DFT results

| Compound | Space group | System | experiment | Method | Remark | Result |
|---|---|---|---|---|---|---|
| barium cuprate(001) slab | Cmcm | film 4.0 angstroms in thickness | - | GGA-PBEsol | - | calculated smallest direct gap 0.568 eV |
| SnGe | P6₃mc | Al-for-Sn substitution, sublattice concentration 1/18 | - | DFT-LDA | - | density of states within about 0.4 eV of the Fermi level 0.111 states/eV per atom |
| Fe3Sn | Fm-3m | (110) surface, 4.2 Å film | - | GGA-PBEsol | - | surface energy 1.65 J/m² |
| SnCdTe₂ | R-3m | neutral Sn self-interstitial, periodic cell with 28 atoms | - | GGA-PBEsol | - | density of states within about 0.4 eV of the Fermi level 0.274 states/eV per atom |
| HfTaN2 | P-6m2 | (11-20) surface, 4.6 Å film | - | PET-OMat-S (machine-learned potential) | - | surface energy 2.11 J/m² |
| LaMg₄Si₃ | P4/mmm | - | - | GGA-PBEsol | - | density of states within about 0.4 eV of the Fermi level 0.317 states/eV per atom |
| zinc metagermanate | C2/c | - | - | GGA-PBE | - | density 4.917 g/cm³; mean distance to the nearest neighbour 1.813 Å; lattice constant a 10.24 Å; lattice constant b 9.557 Å; lattice constant c 5.507 Å; β of the conventional cell 111.1 ° |
| Bi₃SbTe₆ | Pm | - | - | HSE06 hybrid DFT | - | calculated smallest direct gap 0.551 eV |
| MgZnO₂ | P3m1 | - | MgZnO2 (alloy, P63mc): band gap 4.5 eV (film) | HSE06 hybrid DFT | - | calculated widest gap near the Fermi level 3.236 eV; calculated gap between filled and empty levels 3.236 eV |
| Ga₃B₄As₇ | Cm | neutral Ga on the B site (site 3 of 4), 42-atom supercell, elemental reference states | - | GGA-PBEsol | - | formation energy -0.88 eV |
| zinc dichloride | R-3m | - | - | DFT-LDA | - | calculated smallest direct gap 3.989 eV |
| HfSnO₄ | P2₁/m | neutral missing O atom (next to 3 Sn), 24-atom supercell, elemental reference states | - | optB88-vdW | doubtful: it includes the strain energy of another functional's geometry | formation energy 3.65 eV |
| AlCu(11-20) slab | P-6m2 | film 9.8 angstroms in thickness | - | rSCAN | - | density of states within about 0.2 eV of the Fermi level 0.278 states/eV per atom |
| rock-salt KCl | Fm-3m | (001) surface, 12.5 Å film | bulk KCl (rock-salt, Fm-3m): band gap 8.5 eV (approximate) | GGA-PBE | - | calculated band gap 4.96 eV |
| Sr₂Ca₂AsPBr₂ | I4/mmm | - | - | GGA-PBEsol | doubtful | shear modulus (Hill average) 23.95 GPa; Young's modulus (Hill average) 60.30 GPa; Poisson's ratio (Hill average) 0.259; longitudinal speed of sound in a polycrystal 4.354 km/s; transverse speed of sound in a polycrystal 2.483 km/s; elastic Debye temperature 271.1 K |
| iron(III) oxide | R-3c | - | volume 10.06 Å³/atom (diffraction) | GGA-PBE | - | volume 8.9 Å³ per atom |
| ZnGeN2 | P3m1 | neutral Zn-on-Ge antisite, 36-atom cell | - | GGA-PBEsol | - | mean outward shift of the defect site's first shell of neighbours 0.123 Å; largest shift of a host atom 0.125 Å |
| alpha-cesium hydrogen difluoride | I4/mcm | neutral missing Cs atom, periodic cell with 32 atoms | - | GGA-PBEsol | - | net spin moment of the cell 0.992 μB; largest spin moment on one atom 0.039 μB |
| w-boron nitride | P6₃mc | - | BN (hexagonal, P63/mmc): band gap 5.97 eV (bulk) | GW (G0W0 from PBE) | - | calculated band gap 6.73 eV |
| AlB3P4 | C2/m | - | - | DFT-LDA | - | calculated band gap 0.00 eV |
| cubic BaTiO3 | Pm-3m | - | a = 4 Å (cubic perovskite), density 6 g/cm³ (cubic perovskite) | GGA-PBEsol | - | lattice constant a 3.978 Å; density 6.149 g/cm³; mean distance to the nearest neighbour 2.154 Å; mean distance from Ti to its 6 nearest neighbours 1.989 Å |
| tetragonal silver(I) iodide | P4/nmm | atomically thin sheet, 2-layer stack | - | PBE+D3 | - | ionization potential 5.49 eV |
| Hf₄N₃ | I4/mmm | neutral missing N atom (site 1 of 2), periodic cell with 35 atoms | - | vdW-DF-cx | - | density of states within about 0.4 eV of the Fermi level 0.443 states/eV per atom |
| InGaTe₂ | I222 | - | - | GGA-PBE | - | density 5.850 g/cm³; mean distance to the nearest neighbour 2.911 Å; lattice constant a 7.006 Å; lattice constant b 8.395 Å; lattice constant c 8.490 Å; mean distance from In to its 4 nearest neighbours 3.183 Å |